Computed values

Q: What does r2SCANh give for cubic Cs2KMnF6?
A: The bulk modulus B is 39 GPa.

Task: estimate the BLYP result for B2 ScAg (Pm-3m).
Answer: E_form -0.3 eV per atom
When it is measured, the formation enthalpy is -52.5 kJ/mol.

Q: What does optB88-vdW give for C15 ZrCr2 (Fd-3m)?
A: The shear modulus of a randomly oriented polycrystal is 48.7 GPa, the isotropic Young's modulus is 134 GPa, the ν (polycrystalline) is 0.378, the single-crystal elastic constant C11 is 243 GPa, the single-crystal elastic constant C12 is 154 GPa and the single-crystal elastic constant C13 is 154 GPa.

Task: estimate the revPBE+D3 result for α-Cs3Sb2Cl9 (P321).
Answer: E_form -1.6 eV per atom

Task: estimate the HSE06+D3 result for EuIG (europium iron garnet).
Answer: lattice parameter a 12.402 Å
When it is measured, a = 12.52 Å (garnet, 298 K).

Q: What does AM05 give for GaCl3 (gallium trichloride) (C2/m) (remark: it relaxed far from the starting structure)?
A: The lattice parameter a is 15.958 Å, the b lattice parameter is 10.029 Å, the c-axis lattice parameter is 9.418 Å and the β angle is 133.01 °.

Q: What does HLE17 give for B3 aluminum phosphide (r2SCAN-optimized structure)?
A: The computed direct band gap is 3.87 eV.
When it is measured, the smallest direct gap is 3.62 eV (zincblende, 298 K).

Task: estimate the rVV10 result for BiMn2O5 (Pbam).
Answer: lattice parameter a 7.567 Å, b lattice parameter 8.668 Å and c-axis lattice parameter 5.795 Å
As measured, it has a = 7.54, b = 8.534, c = 5.766 Å (diffraction, on the paper's own axes).

Task: estimate the BEEF-vdW result for hafnium nickel tin half-Heusler.
Answer: single-crystal elastic constant C33 231 GPa, single-crystal elastic constant C44 71.4 GPa and single-crystal elastic constant C66 71.4 GPa

Q: What does BLYP give for Mn3B4 (Immm)?
A: The spin moment per Mn atom is 1.76 Bohr magnetons.
Experimentally, it has an ordered moment of 0.44 μB (orthorhombic, for Mn, 4.2 K, Mn II site).

Task: estimate the BLYP result for K2CuIn3Se6 (C2/c) (remark: it relaxed far from the starting structure).
Answer: atomic volume 33 Å³/atom
As measured, it has a volume of 28.88 Å³/atom (293 K, diffraction).

Q: What does r2SCAN0 give for cassiterite (tin dioxide) (r2SCAN-optimized structure)?
A: The computed band gap Eg is 4.0 eV.
Measurements on it find a band gap of 3.5 eV (rutile).

Task: estimate the vdW-DF2 result for Zr5Ge3 (P63/mcm).
Answer: total magnetic moment per atom 0.0 μ_B/atom

Q: What does RPBE give for elpasolite cesium silver bismuth chloride?
A: The atomic volume is 36 Å³/atom.
As measured, it has a volume of 31.43 Å³/atom (293 K, diffraction).

Task: estimate the DFT-PBE result for Heusler Rh2CuSn.
Answer: lattice parameter a 6.216 Å
Experiment gives it a = 6.146 Å (L21 Heusler, powder, 298 K).

Q: What does BLYP give for orthorhombic lanthanum gallate (Pnma)?
A: The bulk modulus B is 140 GPa.
When it is measured, the bulk modulus is 172 GPa (isothermal equation of state from diffraction to 2.2 GPa).

Task: estimate the LAK result for Heusler Co2TiAl.
Answer: spin moment per Co atom 1.43 Bohr magnetons
As measured, it has an ordered moment of 0.35 μB (for Co).

Q: What does LAK give for LaFe4Sb12 (Im-3)?
A: The atomic volume is 25 Å³/atom.

Q: What does r2SCAN+D4 give for rock-salt yttrium antimonide?
A: The shear modulus of a randomly oriented polycrystal is 41.1 GPa, the isotropic Young's modulus is 102 GPa, the ν (polycrystalline) is 0.240, the single-crystal elastic constant C11 is 158 GPa, the single-crystal elastic constant C12 is 19.0 GPa and the single-crystal elastic constant C13 is 19.0 GPa.

Task: estimate the LAK result for tetragonal TlSe (I4/mcm).
Answer: longitudinal acoustic velocity (vL) 2.28 km s⁻¹, transverse sound velocity vt 1.19 km s⁻¹ and Debye temperature 122 K
Experimentally, it has a Debye temperature of 180 K (tetragonal).

Task: estimate the DFT-r2SCAN result for berthierite (FeSb2S4).
Answer: energy of cohesion 3.41 eV per atom

Task: estimate the DFT (LDA) result for CoTa2O6 (P42/mnm).
Answer: atomic volume 11 Å³/atom
In experiments on CoTa2O6 (P42/mnm), the volume is 11.43 Å³/atom (diffraction).

Task: estimate the DFT-r2SCAN result for Ti2GaN MAX phase.
Answer: single-crystal elastic constant C33 303 GPa, single-crystal elastic constant C44 131 GPa and single-crystal elastic constant C66 122 GPa

Task: estimate the DFT-r2SCAN result for NdB6 (neodymium hexaboride) (Pm-3m).
Answer: bulk modulus B 182 GPa
Experimentally, it has a bulk modulus of 205 GPa (200 K, from elastic constants).

Q: What does vdW-DF3-opt2 give for 1T-VSe2 (P-3m1) (remark: without LO-TO splitting)?
A: The highest phonon wavenumber at q = 0 (without LO–TO splitting) is 339 cm⁻¹.

Q: What does DFT (LDA) give for Be (beryllium) (P63/mmc)?
A: The shear modulus of a randomly oriented polycrystal is 168 GPa, the isotropic Young's modulus is 353 GPa, the ν (polycrystalline) is 0.0531, the single-crystal elastic constant C11 is 334 GPa, the single-crystal elastic constant C12 is 31.3 GPa and the single-crystal elastic constant C13 is 12.3 GPa.
Experimentally, it has a shear modulus of 150 GPa (polycrystal), a Young's modulus of 287 GPa (298 K, I-70 grade), a Poisson's ratio of 0.05 (hexagonal), a C11 of 292 GPa (single crystal), a C12 of 25.9 GPa (hcp, single crystal, 298 K) and a C13 of 14 GPa (hcp, single crystal).

Task: estimate the DFT-HSE06 result for perovskite KNiF3 (Pm-3m).
Answer: computed direct band gap 6.19 eV
As measured, KNiF3 (Pm-3m) has a band gap of 6.2 eV (cubic perovskite, approximate value).

Q: What does r2SCAN, at 300 K with vibrations give for wolframite InTaO4 (P2/c)?
A: The atomic volume is 12 Å³/atom.
In the lab, it shows a volume of 11.98 Å³/atom (diffraction).

Task: estimate the optB86b-vdW result for Li(H2SeO3)(HSeO3) (Pc).
Answer: computed direct band gap 4.30 eV
When it is measured, the optical gap is 4.9 eV (single crystal, 298 K, approximate value, optical absorption edge).

Task: estimate the SCAN result for rock-salt barium selenide (Fm-3m).
Answer: bulk modulus B 40 GPa
In the lab, BaSe (Fm-3m) shows a bulk modulus of 43 GPa (high-pressure x-ray diffraction).

Task: estimate the r2SCAN+D4 result for CdI2-type cobalt(II) bromide.
Answer: shear modulus of a randomly oriented polycrystal 12.3 GPa, isotropic Young's modulus 31.4 GPa, ν (polycrystalline) 0.275, single-crystal elastic constant C11 71.2 GPa, single-crystal elastic constant C12 26.0 GPa and single-crystal elastic constant C13 7.6 GPa

Task: estimate the B3LYP result for zinc-blende boron phosphide (F-43m) (remark: without LO-TO splitting).
Answer: highest phonon wavenumber at q = 0 (without LO–TO splitting) 820 cm⁻¹
Experimentally, it has a highest zone-centre phonon of 794 cm⁻¹ (zinc blende, 300 K, Raman scattering).